When orthorhombic FeCoNi2 (Pmm2, No. 25) (-0.5% uniaxial strain along [001]) is calculated with optB86b-vdW, the average volume per atom is 11 Å³ per atom.

We ran GFN1-xTB (tight binding) on orthorhombic ordered Ge0.875Sn0.125 (Pmn2_1, No. 31) and found that its Debye temperature from elastic constants is 265.8 K.

When orthorhombic Ta3MoO8 (Immm, No. 71) (at 20 GPa) is calculated with r²SCAN, the DOS near EF (about ±0.4 eV) is 0.223 states/eV per atom, the DOS spin polarization near EF is -7.10 % and the maximum local spin moment is 1.533 μ_B.

We ran MACE-MPA-0 (machine-learned potential) on rhombohedral Cd6Se5Te (R3, No. 146) (-1% uniaxial strain along [0001]) and found that its strain energy is 0.513 meV/atom and its σ_uniaxial (tensile > 0) is -0.523 GPa.

We ran RPBE on tetragonal Mo2Al2Cu (I4mm, No. 107) and found that its DOS near EF (about ±0.2 eV) is 0.672 states/eV per atom.

When tetragonal Ca2CuNiO6 (P4/mmm, No. 123) is calculated with BLYP, the DOS near EF (about ±0.2 eV) is 0.870 states/eV per atom and the DOS spin polarization near EF is -54.52 %.

When TiTaNi2Si4 (P2/m) is calculated with GGA-PBEsol, the DOS near EF (about ±0.2 eV) is 0.525 states/eV per atom.

When SiC (F-43m) is measured, the smallest direct gap is 5.8 eV (3C, X5v-X1c critical point transition, assigned with band calculation, reflectivity). When β-carborundum is calculated with GW (G0W0@PBEsol), the theoretical Eg^dir is 5.610 eV.

When hexagonal vanadium-gallium (V3Ga) (P6_3/mmc, No. 194) is calculated with DFT-LDA, the net spin moment is 0.0 Bohr magnetons per atom.

We ran MACE-MPA-0 (machine-learned potential) on monoclinic ordered PtGe0.5Si0.5 (P2_1/c, No. 14) and found that its K0 is 165 GPa.

When cubic Ni4TiGeO8 (F-43m, No. 216) (+2.25% biaxial strain in the (111) plane) is calculated with HSE03, the net spin moment is 0.6 Bohr magnetons per atom.

We ran GGA-PBE on cubic sodium hexafluorophosphate (NaPF6) (Fm-3m, No. 225) and found that its Hill shear modulus is 13.89 GPa, its aggregate Young's modulus Y (VRH) is 36.32 GPa, its elastic tensor component C11 is 71.42 GPa, its elastic tensor component C12 is 11.43 GPa and its elastic tensor component C44 is 7.81 GPa.

When Al3P2As (P3m1) (+0.75% uniaxial strain along [0001]) is calculated with DFT-LDA (remark: without LO-TO splitting), the highest Γ-point phonon frequency is 438 1/cm.

We ran GGA-PBEsol on tetragonal Sn2GeSiO8 (I-4, No. 82) (-0.75% biaxial strain in the (100) plane) and found that its strain energy is 1.146 meV/atom and its average in-plane stress (σxx + σyy)/2 (tensile > 0) is -2.126 GPa.

When GeSi2O6 (C2) is calculated with LAK (remark: doubtful: it includes the strain energy of another functional's geometry), the enthalpy of formation is -2.7 eV per atom.

Experiment gives unstrained Li (hcp, P63/mmc) a density of 0.544 g/cm³ (78 K, X-ray diffraction). Experiment gives unstrained Li (β (A3, hcp), P63/mmc) a = 3.111 Å (below 78 K). We ran GGA-PBEsol on hcp Li (P63/mmc) (+1.2% biaxial strain in the (11-20) plane) and found that its lattice parameter a is 3.081 angstrom, its lattice parameter c is 5.048 angstrom, its mass density is 0.561 g/cc, its average nearest-neighbor distance is 3.032 angstrom, its shortest Li nearest-neighbour distance is 3.032 angstrom and its distance from lithium to the furthest atom in its first coordination sphere is 3.091 angstrom.

When tetragonal W8CoPtSi2 (P422, No. 89) is calculated with SevenNet-0 (machine-learned potential) (remark: without LO-TO splitting), the highest Γ-point phonon frequency is 439 1/cm.

Experiment gives unstrained ZnS (8-layer polytype, P63mc) a volume of 19.71 Å³/atom (diffraction). We ran Stillinger-Weber (force field) on 8H-zinc(II) sulfide (-1.5% biaxial strain in the (0001) plane) and found that its average volume per atom is 20 Å³ per atom.

When ScBi2InO6 (R-3) is calculated with GGA-PBEsol (remark: without LO-TO splitting), the highest Γ-point phonon frequency is 636 1/cm.

When Ti4CN2 (I4/mmm) is calculated with PET-MAD-S 1.6 (machine-learned potential), the Hill shear modulus is 138.7 GPa, the aggregate Young's modulus Y (VRH) is 338.8 GPa, the elastic tensor component C11 is 428.1 GPa, the elastic tensor component C12 is 104.5 GPa, the elastic tensor component C13 is 94.92 GPa and the elastic tensor component C33 is 382.3 GPa.

We ran DFT-LDA on orthorhombic ordered Ge0.5Si0.5O2 (Imm2, No. 44) (at 7.5 GPa) and found that its electron effective mass is 0.90 mₑ.

Experimentally, unstrained FeAsS (P21/c) has a band gap of 0.78 eV. We ran GW (G0W0@PBE) on monoclinic iron sulfarsenide (FeAsS) (P2_1/c, No. 14) (+4.5% shear strain between [100] and [010]) and found that its theoretical bandgap is 1.0 eV.

We ran PET-OMAD-S (machine-learned potential) on rhombohedral ZnAl (R-3m, No. 166) (+2% biaxial strain in the (0001) plane) and found that its strain energy is 1.703 meV/atom and its average in-plane stress (σxx + σyy)/2 (tensile > 0) is 0.701 GPa.

We ran GGA-PBEsol on monoclinic Y2ScInN4 (P2/m, No. 10) and found that its K0 is 180 GPa.

We ran GGA-PBE on trigonal KTlBr2 (P-3m1, No. 164) and found that its enthalpy of formation is -1.4 eV per atom.

When NaLaZr2O6 (Fm-3m) is calculated with r²SCAN, the mass density is 5.231 g/cc, the average nearest-neighbor distance is 2.230 angstrom, the lattice parameter a is 8.238 angstrom and the min. NN distance for Zr is 2.060 angstrom.

When cubic La3MnBr3 (Pm-3m, No. 221) (spins alternating (110) planes) is calculated with GGA-PBE, the mass density is 5.197 g/cc and the average nearest-neighbor distance is 3.050 angstrom.

When cubic Ba2PSbO6 (Fm-3m, No. 225) is calculated with HSE06@PBE, the theoretical Eg^dir is 4.272 eV.

When rock-salt GeC (Fm-3m) is calculated with GGA-PBE, the elastic tensor component C44 is 114.6 GPa.

When Cd5S3Se2 (R3m) (at 2 GPa) is calculated with vdW-DF2, the theoretical bandgap is 0.4 eV.

We ran HSE06@PBE on tetragonal KMgSb (P4/nmm, No. 129) (-3% biaxial strain in the (001) plane) and found that its theoretical bandgap is 1.8 eV.

Experiment gives TiCu (P4/mmm) a volume of 14.08 Å³/atom (diffraction). We ran EAM (force field) on hexagonal TiCu (P-6m2, No. 187) (remark: doubtful: it relaxed to a cell whose proportions differ from the given one's by over 8%) and found that its average volume per atom is 15 Å³ per atom.